Crystal & Space group & Case & Functional & Remark & Result & measured \\
\hline
tetragonal CGe2Si5 & I-42m, tetragonal & +1.5% shear deformation between [110] and [001] & r²SCAN & - & min. optical phonon freq. at Γ (imag. as negative) 157.9 cm⁻¹ & - \\
rhombohedral Cd5Se4Te & R-3m, rhombohedral & - & PET-MAD-S 1.6 (machine-learned potential) & without LO-TO splitting & top zone-centre optical mode 162 cm⁻¹ & - \\
orthorhombic Cu2CdSiS2Se2 & Fmm2, orthorhombic & at a pressure of 0.5 GPa & HSE06 & - & theoretical lowest direct bandgap 1.911 eV & - \\
rhombohedral In3Al2As3Sb2 & R3m, rhombohedral & - & r²SCAN & - & min. optical phonon freq. at Γ (imag. as negative) 29.97 cm⁻¹ & - \\
tetragonal Fe2Ni3Cu & P4/mmm, tetragonal & - & PBEsol & - & N(E) within ~0.2 eV of EF 0.748 states/eV per atom; DOS spin polarization near EF -37.38 %; Hill shear modulus 92.34 GPa; Young's modulus (Voigt–Reuss–Hill average) 240.4 GPa; C11 357.3 GPa; C12 72.15 GPa & - \\
monoclinic Ba4RhAsBrCl & P2/m, monoclinic & - & PET-MAD-S 1.6 (machine-learned potential) & - & Hill shear modulus 15.95 GPa; Young's modulus (Voigt–Reuss–Hill average) 40.28 GPa; Γ-point frequency of the computational cell's topmost phonon branch 152.5 cm⁻¹; isotropic Poisson ratio (VRH) 0.262; polycrystalline longitudinal sound velocity 3.178 km/s; transverse sound velocity vt of the polycrystalline aggregate 1.804 km/s & - \\
monoclinic AcLaTl2Se3S & Pm, monoclinic & - & HSE06 & - & E_form -1.6 eV atom⁻¹ & - \\
monoclinic RbLiZnS2 & C2/c, monoclinic & biaxially strained by +1.5% in the (100) plane & r²SCAN & - & cell volume per atom 23 Å³ per atom & - \\
tetragonal sodium sulfate & I-42m, tetragonal & - & AM05 & - & orientationally averaged electronic relative permittivity εr,∞ 1.960; polarization-averaged long-wavelength refractive index 1.400; birefringence (ne − no) 0.002 & Na2SO4 (orthorhombic, Fddd): refractive index = 1.484; Na2SO4 (thenardite, Fddd): size of the birefringence = 0.013 \\
WC-type zirconium monotelluride & - & - & HISS & - & N(E) within ~0.2 eV of EF 0.092 states/eV per atom & - \\
monoclinic Ca4H6BrCl & C2/m, monoclinic & - & HSE06 & - & theoretical Eg 2.6 eV & - \\
tetragonal LuRhAu2 & P4/mmm, tetragonal & using the ScRhAu2 cell parameters & PBEsol+SOC & - & N(E) within ~0.2 eV of EF 0.146 states/eV per atom & - \\
tetragonal Sr4ZnTl & P4/mmm, tetragonal & - & r2SCAN+SOC & - & N(E) within ~0.2 eV of EF 0.765 states/eV per atom & - \\
monoclinic Rb2SiGeH6 & Pm, monoclinic & - & LDA & - & average electron effective mass 0.96 m0 & - \\
hexagonal aluminum diboride & P6/mmm, hexagonal & -0.5% uniaxial strain parallel to [0001] & PBEsol & - & N(E) within ~0.2 eV of EF 0.122 states/eV per atom; energy difference ΔE with respect to the unstrained lattice 0.336 meV atom⁻¹; longitudinal stress in uniaxial tension (+) or compression (−) -2.395 GPa & - \\
ε-zirconium dihydride & I4/mmm, tetragonal & - & LDA & - & cell volume per atom 9 Å³ per atom & volume = 9.13 Å³/atom (diffraction) \\